Calculated properties

Crystal	Space group	Case	Method	Remark	Result	measured
NbTaY<sub>6</sub>O<sub>14</sub>	C2/m, No. 12	+1.5% biaxial strain in the (010) plane	r2SCAN meta-GGA	-	reciprocal of the direction-averaged inverse hole effective mass 1.741 m_0	-
CoPt3Cu3	Imm2	-	SevenNet-l3i5 (machine-learned potential)	-	volume 13.5 Å3/atom	-
TaFeO<sub>2</sub>Se<sub>2</sub>	Cmmm, No. 65	-	DFT-LDA	not the ground state	largest on-site spin moment 2.821 μ_B	-
In$_2$GaAlS$_6$	P$\bar{6}$m2, #187	at 0.5 GPa	PET-MAD-S 1.6 (machine-learned potential)	-	volume 20.8 Å3/atom	-
RuTiSr<sub>2</sub>O<sub>6</sub>	I4/m, No. 87	-0.5% biaxial strain in the (001) plane	GGA-PBE	-	electronic density of states near the Fermi level (within about 0.2 eV) 0.246 states/eV per atom; spin polarization P close to the Fermi level -81.48 %; largest on-site spin moment 1.370 μ_B; energy relative to the unstrained structure 0.702 meV atom⁻¹; mean in-plane stress (negative in compression) -1.553 GPa	-
In<sub>3</sub>P<sub>2</sub>Sb	Imm2, No. 44	-	PBE+D3(BJ)	-	formation energy per atom -0.15 eV atom⁻¹	-
HgMg<sub>3</sub>O<sub>4</sub>	Cmmm, No. 65	-0.75% biaxial strain in the (100) plane	GGA-PBE	-	longest O–X distance (X = first-shell neighbor) 2.393 Å; out-of-plane strain ε<sub>⊥</sub> for the (100) orientation 0.618 %	-
VLuO<sub>4</sub>	P2<sub>1</sub>, No. 4	-	GGA-PBE	-	theoretical direct band gap 1.817 eV	VLuO4 (I41/amd): band gap 3.79 eV (normal-incidence reflectance maximum)
LiH	Fm-3m, No. 225	-	PET-OMAD-S (machine-learned potential)	-	B<sub>0</sub> 37 GPa	bulk modulus 31.5 GPa (single crystal, 298 K, 7Li isotope, adiabatic)
SnMgN<sub>2</sub>	P3m1, No. 156	-	RPBE	doubtful	single-crystal elastic constant C44 43.06 GPa; ν<sub>VRH</sub> 0.282; polycrystalline longitudinal elastic wave velocity v<sub>l</sub> 5.986 km s⁻¹; transverse wave speed c<sub>T</sub> in a polycrystalline solid 3.299 km s⁻¹; Debye temperature (elastic) 442.3 K	-
Cd3ZnTe4	P3m1	-	rev-vdW-DF2	-	B<sub>0</sub> 39 GPa	-
Ho3Sc3MnP4	P63mc	-	GGA-PBE	-	volume 19.6 Å3/atom	-